Calculated properties

| formula | space group | system | functional | remark | result | experiment |
|---|---|---|---|---|---|---|
| tetragonal SnHf₂Sb₃ | P4̄m2, no. 115 | (100) biaxial strain, ε = +2.25% | N12 | - | density of states within about 0.2 eV of the Fermi level 0.353 states/eV per atom; energy relative to the unstrained cell 11.39 meV/atom; mean in-plane stress, positive in tension 3.484 GPa | - |
| tetragonal Fr₂AsCl₅ | I4mm, no. 107 | - | PET-MAD-S 1.6 (machine-learned potential) | - | bulk modulus 15 GPa | - |
| beta-cristobalite SiO₂ | I4̄2d, no. 122 | (110) biaxial strain, ε = +1.5% | HSE06 hybrid DFT | - | volume 15.8 Å³ per atom | unstrained SiO2 (P3221): volume = 12.57 Å³/atom (diffraction) |
| rhombohedral LaLiNCl | R3m, no. 160 | - | AM05 | - | volume 20.3 Å³ per atom | - |
| orthorhombic RbSe | Immm, no. 71 | at the lattice parameters of KSe | HSE06 hybrid DFT | - | calculated smallest direct gap 2.447 eV | - |
| Ca2CdP2 | P3m1 | - | TASK | - | mean electron effective mass 0.18 electron masses | - |
| monoclinic ordered Al₀.₂₅Ga₀.₇₅O | C2, no. 5 | - | HSE06 hybrid DFT | - | formation energy -1.83 eV per atom | - |
| tetragonal Au₂Ca₅O₈ | I4/mmm, no. 139 | - | r2SCAN meta-GGA | - | calculated band gap 1.68 eV | - |
| chalcopyrite-type SnZnSb₂ | - | (001) biaxial strain, ε = +2.4% | DFT (PBEsol) | - | lowest optical phonon at the zone centre (negative if imaginary) 44.49 cm⁻¹ | - |
| cubic InZnCuTi | F4̄3m, no. 216 | - | r2SCAN meta-GGA | - | lowest optical phonon at the zone centre (negative if imaginary) 129.5 cm⁻¹ | - |
| tetragonal Ru₂La₂GeSi | P4mm, no. 99 | at p = 8 GPa | r2SCAN meta-GGA | - | density of states within about 0.2 eV of the Fermi level 0.726 states/eV per atom | - |
| tetragonal Zn₆CuHf | P4/mmm, no. 123 | - | HISS | - | lowest optical phonon at the zone centre (negative if imaginary) 57.18 cm⁻¹ | - |
| ZrMo2S8 | C2/m | - | rVV10 | - | lowest optical phonon at the zone centre (negative if imaginary) 46.49 cm⁻¹ | - |
| In2Ga5P6Sb | R3m | - | DFT (PBEsol) | - | volume 22.7 Å³ per atom | - |
| monoclinic Mg₅Zr | P2/m, no. 10 | - | DFT (PBEsol) | - | density of states within about 0.4 eV of the Fermi level 0.667 states/eV per atom; highest zone-centre vibration of the computed cell 273.6 cm⁻¹ | - |
| tetragonal ordered Mg₀.₅Cd₀.₅S | P4̄m2, no. 115 | (001) biaxial strain, ε = -3.6% | HSE06 hybrid DFT | - | calculated smallest direct gap 3.000 eV | - |
| MgCd2SbClI2 | Pm | - | DFT (PBEsol) | doubtful | mean electronic relative permittivity 5.515; long-wavelength refractive index (mean over directions) 2.349 | - |
| tetragonal TiLaMg₆ | P4/mmm, no. 123 | - | DFT (PBEsol) | not the ground state; without LO-TO splitting | highest zone-center phonon frequency 277 cm⁻¹ | - |
| tetragonal SnV | I4/mmm, no. 139 | - | HSE06 hybrid DFT | - | density of states within about 0.2 eV of the Fermi level 0.427 states/eV per atom; mean Fermi velocity 5.003 10⁵ m/s | - |
| rhombohedral GaAl₃InCuS₈ | R3m, no. 160 | - | DFT (PBEsol) | - | elastic Debye temperature 404.4 K | - |
| CsSbS2 | R3m | - | DFT (PBEsol) | - | bulk modulus 42 GPa | - |
| monoclinic Pt₂TiGe₃ | Pm, no. 6 | at the lattice parameters of HfPt₂Ge₃ | r2SCAN+SOC | - | density of states within about 0.2 eV of the Fermi level 0.666 states/eV per atom | - |
| tetragonal RuPd₂Sc₃ | P4/mmm, no. 123 | - | HSE06 hybrid DFT | without LO-TO splitting | highest zone-center phonon frequency 326 cm⁻¹ | - |
| Ba2CaTaO6 | C2/m | - | DFT (PBEsol) | - | volume 15.0 Å³ per atom | - |